DFT results

According to r2SCAN, cristobalite-type boron arsenate has a volume per atom of 11.4 Å^3/atom. As measured, it has a volume of 11.26 Å³/atom (diffraction).